DFT results

PET-OMat-S (machine-learned potential) predicts that Co2YGe2 [I4/mmm] has a volume of 15.9 Å³ per atom.

MACE-MPA-0 (machine-learned potential) predicts that SnCo2Fe [P4/mmm] (+1.6% equibiaxial strain in (001)) has a volume of 13.5 Å³ per atom.

r²SCAN+rVV10 predicts that Sn2Ag2Ca3As4 [P-3m1] has a volume of 25.2 Å³ per atom.

HSE06 predicts that TaNa3Se4 [I-42m] has a volume of 32.6 Å³ per atom.

MACE-MPA-0 (machine-learned potential) predicts that Zn3Pb2Mg2S7 [Cm] has a volume of 24.6 Å³ per atom.

rVV10 gives VPd6In [P4/mmm] (at 10 GPa) a volume of 15.0 Å³ per atom.

PBEsol predicts that SrBaTe2 [P4/mmm] has a volume of 39.2 Å³ per atom.

HSE06 predicts that Zn8Cd3 [C2/m] has a volume of 17.6 Å³ per atom.

SevenNet-l3i5 (machine-learned potential) predicts that Cs2PbF6 [Fm-3m] has a volume of 23.3 Å³ per atom.

r2SCAN gives Ni2CoRuSi8 [R-3m] (at 6 GPa) a volume of 12.9 Å³ per atom.

MACE-MPA-0 (machine-learned potential) gives AlB2N2P [P3m1] (at 2 GPa) a volume of 9.6 Å³ per atom.

r2SCAN gives Au7Co [Fm-3m] (remark: not the ground state) a volume of 17.0 Å³ per atom.

PBEsol predicts that AlRbSe2O8 [P-3m1] (at 4 GPa) has a volume of 14.3 Å³ per atom.

r2SCAN predicts that TiYGe [P4/nmm] has a volume of 21.0 Å³ per atom. In experiments on it, the volume is 20.85 Å³/atom (diffraction).

r2SCAN predicts that Pb3SSe2 [P-3m1] (+0.75% equibiaxial strain in (0001)) has a volume of 28.7 Å³ per atom.

PET-OMat-S (machine-learned potential) gives SnHf3Cd4O12 [P-1] (uniaxial strain ε = -1.5% along [001]) a volume of 12.6 Å³ per atom.